DFT results

Ga2O3 (Pbcn), Si on Ga's site by HSE06 -> (+/0) charge transition level above the VBM 4.28 eV, donor ionization energy (+/0) 0.01 eV [experiment: Ga2O3 (β, C2/m): defect level below the conduction band 28 meV, or 0.028 eV (for Si, shallow donor, neutral state of negative-U donor; Si assignment proposed, EPR temperature dependence), defect level below the conduction band 30 meV (for Si, shallow donor, temperature-dependent Hall effect)]
Sr3ZnO4 (No. 65), (201) surface plane, terminated by O over Sr3ZnO2, from the bulk band edges by HSE06 -> conduction band minimum below the vacuum level 1.62 eV
AgAl5Se8 (No. 111), (101) surface plane, terminated by Se over Se and 2 Al, from the bulk band edges by HSE06 -> E_vac − E_VBM 6.10 eV
Ba4Ti3O10 (No. 42), Ba interstitial (Ba_i) by HSE06 (remark: further charges may be stable) -> (2+/+) charge transition level above the VBM 3.43 eV, (2+/+) charge transition level below the CBM 0.42 eV
TiSn3O8 (Immm), Sn vacancy, site 4f at 0.25 0.5 0 by HSE06 -> (+/0) charge transition level above the VBM 1.35 eV, donor ionization energy (+/0) 2.44 eV, acceptor ionization energy (0/-) 1.40 eV, (0/-) charge transition level below the CBM 2.38 eV
zinc-blende GaSb, Ga monovacancy (VGa) by HSE06 (remark: shallow levels aren't counted) -> highest stable charge state -1 e, most negative thermodynamically stable charge state -3 e
rutile SnO2, interstitial P (P_i) diffusion, 3+ charge state by r²SCAN (remark: At the lowest form or the saddle a carrier is only weakly bound, and spreads over much of the supercell) -> migration barrier height along [0 0 1] 1.76 eV, 3D migration energy Em (upper bound) 2.18 eV
orthoenstatite-type MgGeO3, O interstitial (O_i), defect formation energy minimized over growth conditions by r2SCAN with HSE06 band edges -> defect formation energy E^f for a mid-gap Fermi level 3.14 eV
hexagonal AgNiO2 (No. 194) by r²SCAN -> local magnetic moment on Ag -0.03 μ_B, local magnetic moment on Ni 0.98 μ_B [experiment: AgNiO2 (2H hexagonal, charge-ordered sqrt3 x sqrt3 cell, P6322): ordered moment 1.522 μB (for Ni, 4 K, neutron powder diffraction)]
Sr2Ca2SbAsO (No. 107), (210) surface plane, terminated by Sr2Ca2SbAsO over Sr2Ca2SbAsO, from the bulk band edges by r2SCAN+rVV10 -> E_vac − E_VBM 3.50 eV
Cu3GaAl2Se6 (C2), Cu on Ga's site by HSE06 -> (-/2-) charge transition level above the VBM 0.91 eV, (-/2-) charge transition level below the CBM 1.00 eV
Mg0.75Cd0.25GeAs2 (No. 122), random substitutional alloy by HSE06 -> calculated band gap bowing parameter 0.08 eV